DFT results

MnLaAsO [R-3m, No. 166] | r2SCAN+rVV10 | V/N: 20 Å³ per atom
SrTcO3 [Pm-3m] | DFT (r2SCAN) | V/N: 12 Å³ per atom
CaZnC2O6 [I-42d, No. 122] | DFT (r2SCAN) | V/N: 11 Å³ per atom
MnPrSiH [P4/nmm, No. 129] | DFT (r2SCAN) | V/N: 17 Å³ per atom
Fe2RbF6 [P4_2/mmc, No. 131] | r2SCAN+U | V/N: 15 Å³ per atom [experiment: Fe2RbF6 (Pnma): volume = 14.78 Å³/atom (296 K, diffraction)]
Ba4KSb3O [I4/mcm, No. 140] | r2SCAN+rVV10 | V/N: 36 Å³ per atom
Mn8Na2O9 [I-4m2, No. 119] | DFT (r2SCAN) | V/N: 13 Å³ per atom
Co5Si2 [R-3m, No. 166] | DFT (PBE) | V/N: 11 Å³ per atom
Sr3NiO4 [Pm-3m] | DFT (r2SCAN) | V/N: 15 Å³ per atom
Ni3CuO4 [I4/mmm, No. 139] | DFT (r2SCAN) | V/N: 9 Å³ per atom
Mn2La2Si2O [P4_2/nmc, No. 137] | DFT (r2SCAN) | V/N: 20 Å³ per atom
SnNiMn [Cmcm, No. 63] | DFT (r2SCAN) | V/N: 15 Å³ per atom